{"formula": "tetragonal Pd3Cu", "sg": "I4/mmm", "case": "neutral Pd monovacancy (V_Pd) (site 1 of 2), 32-atom host supercell", "xc": "PBEsol", "mean outward shift of the defect site's first shell of neighbours [Å]": -0.042, "largest shift of a host atom [Å]": 0.081}
{"formula": "trigonal GaAlAsSb", "sg": "P3m1", "case": "at a (0001) biaxial strain of -2%, indices referred to the ordered structure's axes", "xc": "PBE", "computed widest gap near the Fermi level [eV]": 0.376, "computed gap between filled and empty levels [eV]": 0.376}
{"formula": "alpha-BeO(10-10) surface", "case": "9.3 Å slab", "xc": "AM05", "remark": "doubtful: it includes the strain energy of another functional's geometry", "surface energy [J/m²]": 2.00}
{"formula": "hexagonal AuCuSn2(11-20) surface", "sg": "P-6m2", "case": "6.5 Å slab", "xc": "MACE-MPA-0 (machine-learned potential)", "surface energy [J/m²]": 0.61}
{"formula": "orthorhombic Ta2GaAl", "sg": "Pmmm", "xc": "PBEsol", "lattice constant a [Å]": 2.809, "lattice constant b [Å]": 4.133, "lattice constant c [Å]": 5.613, "density [g/cm³]": 11.69, "mean distance to the nearest neighbour [Å]": 2.799, "shortest distance between two atoms [Å]": 2.792}
{"formula": "orthorhombic InGaAlP3(0 1 0) surface", "sg": "Imm2", "case": "5.9 Å slab", "xc": "PBEsol", "computed smallest direct gap [eV]": 0.740}
{"formula": "Ge4Se3S", "case": "atomically thin sheet", "xc": "HSE06", "remark": "doubtful: it includes the strain energy of another functional's geometry", "energy of mixing from GeSe and GeS as such sheets [meV/atom]": 0.057}
{"formula": "trigonal Mg3S2Se", "sg": "P3m1", "case": "Bi atom occupying a S lattice site (Bi_S) (site 2 of 2), substituted fraction x = 1/8", "xc": "r²SCAN", "lattice constant a [Å]": 4.098, "lattice constant c [Å]": 10.20, "mean distance from the doped site to its 4 nearest neighbours [Å]": 2.784, "change in volume per atom [%]": 4.175}
{"formula": "Cs2SnBr2I4", "sg": "Imm2", "xc": "HSE06@PBE", "computed smallest direct gap [eV]": 1.248, "measured": "Cs2SnBr2I4 (alloy, Fm-3m): optical gap 1.4 eV (film, UV-vis-NIR absorption edge)"}
{"formula": "orthorhombic SnSi2Ge3(1 0 0) surface", "sg": "Pmn21", "case": "6.2 Å slab, dangling bonds saturated with H", "xc": "PBE", "distance between the film's outermost nuclei other than H [Å]": 4.145, "shortest distance between two atoms other than H [Å]": 2.355}
{"formula": "β-LiAl(1 1 0) surface", "sg": "Fd-3m", "case": "6.7 Å slab", "xc": "r2SCAN+D3(BJ)", "work function [eV]": 4.13}
{"formula": "orthorhombic WMoN2", "sg": "Pmm2", "case": "S atom occupying a N lattice site (S_N) (next to 4 Mo and 2 W), 25% S doping", "xc": "RPBE", "density of states within about 0.4 eV of the Fermi level [states/eV per atom]": 0.556}
{"formula": "trigonal GeSiCSn", "sg": "P3m1", "case": "N atom occupying a C lattice site (N_C), 25% N doping", "xc": "r2SCAN+rVV10", "density of states within about 0.4 eV of the Fermi level [states/eV per atom]": 0.143}
{"formula": "trigonal TaNbVN3", "sg": "P3m1", "xc": "PET-OMAD-S (machine-learned potential)", "bulk modulus [GPa]": 309}
{"formula": "cubic Pb(0 0 1) surface", "sg": "Fm-3m", "case": "7.4 Å slab", "xc": "PET-MAD-S 1.6 (machine-learned potential)", "surface energy [J/m²]": 0.47, "measured": "Pb (fcc, Fm-3m): mean surface energy 0.61 J/m² (best value, extrapolated to 0 K)"}
{"formula": "tetragonal Ga2SbP", "sg": "P-4m2", "xc": "PBEsol+D3", "volume [Å³ per atom]": 23.9}
{"formula": "Ta3V", "sg": "P2/m", "case": "neutral Ta vacancy (14-fold site), under -0.8% of biaxial strain in the (001) plane ({211} on the underlying cubic axes), 32-atom cell", "xc": "PBEsol", "density of states within about 0.4 eV of the Fermi level [states/eV per atom]": 1.329}
{"formula": "cubic PdPt3(1 1 1) surface", "sg": "Pm-3m", "case": "4.6 Å slab", "xc": "PBE", "density of states within about 0.2 eV of the Fermi level [states/eV per atom]": 2.186}
{"formula": "trigonal Mg3ZnSiGeO8", "sg": "P3m1", "xc": "vdW-DF", "energy of formation [eV per atom]": -2.44}
{"formula": "WMoTe4", "case": "As atom occupying a Te lattice site (As_Te) (next to 2 Mo and 1 W) in a sheet, substituted fraction x = 1/24", "xc": "r²SCAN", "lattice constant a [Å]": 3.549, "lattice constant b [Å]": 6.147, "height between the outermost atoms [Å]": 3.724, "mean distance from the doped site to its 3 nearest neighbours [Å]": 2.561, "change in area per atom [%]": -0.763}
{"formula": "rhombohedral Li2ClI(11-20) surface", "sg": "R-3m", "case": "6.0 Å slab", "xc": "PBE", "computed smallest direct gap [eV]": 3.501}
{"formula": "Li2VBiO6", "sg": "R3", "xc": "GW (G0W0@PBE)", "computed band gap [eV]": 2.24}
{"formula": "Pb2SeS", "sg": "P4/mmm", "xc": "PBE", "highest zone-centre vibration of the computed cell [cm⁻¹]": 105.0, "energy of mixing from PbS and PbSe in the Fm-3m structure [meV/atom]": 14.08}
{"formula": "rhombohedral Sc4O3S3", "sg": "R32", "case": "neutral native Sc interstitial (Sc_i), 30-atom supercell, referenced to the pure elements", "xc": "MACE-MPA-0 (machine-learned potential)", "defect formation energy [eV]": -0.98}